First-principles data

[SevenNet-l3i5 (machine-learned potential)] ZrVN2 (P-3m1), -3% biaxial strain in the (0001) plane: lowest zone-centre optic mode frequency (negative when imaginary) = 149.4 cm^-1
[SevenNet-l3i5 (machine-learned potential)] MgCa2TeO6 (Fm-3m, #225): lowest zone-centre optic mode frequency (negative when imaginary) = -209.8 cm^-1
[MACE-MPA-0 (machine-learned potential)] Ba2HgAl2O6 (R-3m, #166): lowest zone-centre optic mode frequency (negative when imaginary) = -123.7 cm^-1
[PBEsol] CeHfO4 (C2/c, #15) (remark: doubtful): effective mass of electrons = 7.00 m0
[PET-OMAD-S (machine-learned potential)] PtCoNi2Si4 (Pm, #6), ε_[010] = +1.6%, uniaxial: volume per atom = 12.5 Å^3/atom
[LDA] HfTiS4 (P2/m, #10) (remark: doubtful: it includes the strain energy of another functional's geometry): ΔH_f = -1.57 eV per atom
[PBEsol] MoTe4Br, two-dimensional structure: IP = 5.06 eV
[PBEsol] α-NaCoO2, under uniaxial strain of +3% in the [1-100] direction, other dimensions fixed: total energy per atom referenced to zero strain = 7.891 meV per atom, axial stress under uniaxial loading (tensile positive) = 9.247 GPa
[rev-vdW-DF2] WMoSe2Te2 (P-6m2, #187) (remark: doubtful): effective mass of electrons = 0.47 m0
[r2SCAN+rVV10] Mo5Ge3 (I4/mcm, #140) (remark: doubtful: the average over energy may be far from the value at the Fermi level itself, and can even change the other way): average DOS within approximately ±0.4 eV of the Fermi level = 0.626 states/eV per atom
[PBE] Hf2TiO6 (P-3m1), on the lattice of Hf2ZrO6: calculated band gap = 1.81 eV
[r2SCAN] MoP (P63/mmc, #194) (remark: without LO-TO splitting): highest-frequency Γ mode without LO–TO splitting = 458 cm^-1 [measured: MoP (P-6m2): highest zone-centre phonon 409 cm⁻¹ (single crystal, Raman at room temperature)]
[PBE] BN, sheet, -0.75% biaxial strain in its plane: calculated band gap = 4.65 eV
[PET-OMat-S (machine-learned potential)] Ni4AuCuSn2 (R-3m, #166), (0001) biaxial strain, ε = +3%: total energy per atom referenced to zero strain = 19.61 meV per atom, mean in-plane stress σ_∥ (positive = tensile) = 7.162 GPa
[PBEsol+D3(BJ)] KZnBi (P4/nmm, #129): volume per atom = 27.7 Å^3/atom
[MACE-MPA-0 (machine-learned potential)] Fe2CuAl (Pmmm, #47): lowest zone-centre optic mode frequency (negative when imaginary) = 113.8 cm^-1
[PBEsol] LiGaSe2 (R3m, #160): ΔH_f = -0.78 eV per atom
[PET-MAD-S 1.6 (machine-learned potential)] YInSnMoS8 (I-4m2, #119) (remark: without LO-TO splitting): highest-frequency Γ mode without LO–TO splitting = 504 cm^-1
[PBEsol] Ni3Si (Pm-3m): ΔH_f = -0.53 eV per atom [measured: formation enthalpy -149.1 kJ/mol (298 K)]
[r2SCAN] HfZrSe2Te2, two-dimensional structure, uniaxially strained by +2% along a shortest lattice vector: average DOS within approximately ±0.2 eV of the Fermi level = 0.084 states/eV per atom
[PBE] CoNi2Si6 (Immm, #71): average DOS within approximately ±0.2 eV of the Fermi level = 0.161 states/eV per atom
[PBE+D3(BJ)] SnReS2Se2 (P3m1, #156), (0001) biaxial strain, ε = +1%: lattice parameter along the a axis = 3.525 Å, c = 11.82 Å, ρ_calc = 6.878 g/cc, average nearest-neighbour interatomic distance = 2.555 Å, minimum distance from Se to its nearest neighbors = 2.557 Å, longest Se bond length in the first coordination shell = 2.708 Å
[GFN1-xTB (tight binding)] WMo3S8 (Cm) (remark: doubtful: it relaxed to a cell whose proportions differ from the given one's by over 8%): effective mass of electrons = 0.83 m0
[HSE06] hexagonal WSi2 (P6222): calculated band gap = 0.46 eV [measured: WSi2 (hexagonal, P6222): band gap 0.4 eV (film, thermal gap from intrinsic region above 800 K, metastable phase, sheet resistivity vs temperature)]
[PBEsol] rock-salt LiCl (Fm-3m), +2% biaxial strain in the (001) plane: total energy per atom referenced to zero strain = 2.612 meV per atom, mean in-plane stress σ_∥ (positive = tensile) = 1.225 GPa
[PBE+D3(BJ)] AgAl3 (C2/m), started as C2/m: average DOS within approximately ±0.2 eV of the Fermi level = 0.368 states/eV per atom, relative total energy (P-1 phase taken as zero) = 0.00 meV per atom
[PET-OMAD-S (machine-learned potential)] Mg2CdPI2Cl (P4/mmm, #123): arithmetic mean of the Voigt and Reuss shear moduli = 31.12 GPa, polycrystalline Young's modulus (Hill) = 78.30 GPa, C11 = 99.84 GPa, C12 = 33.10 GPa, C13 = 29.76 GPa, C33 = 100.7 GPa
[PBE] beta-FeB (Pnma), +2.4% biaxial strain in the (100) plane: magnetic moment per atom = 0.56 μ_B/atom [measured: unstrained FeB (Pnma): saturation moment per atom 0.549 μB (powder, magnetometry)]
[PBE] RuNi4Si10 (Immm, #71): ΔH_f = -0.38 eV per atom
[PBE] Hf2SiN4 (I-42d, #122), (001) biaxial strain, ε = -2.4%: effective mass of electrons = 0.50 m0
[rev-vdW-DF2] HfNbN2 (P4/mmm, #123): volume per atom = 11.2 Å^3/atom
[PBE] HgZnSiSe4 (I-4): hole effective mass m_h* harmonically averaged over directions = 0.789 m0, arithmetic mean of the Voigt and Reuss shear moduli = 16.88 GPa, polycrystalline Young's modulus (Hill) = 42.94 GPa, C11 = 47.39 GPa, C12 = 17.78 GPa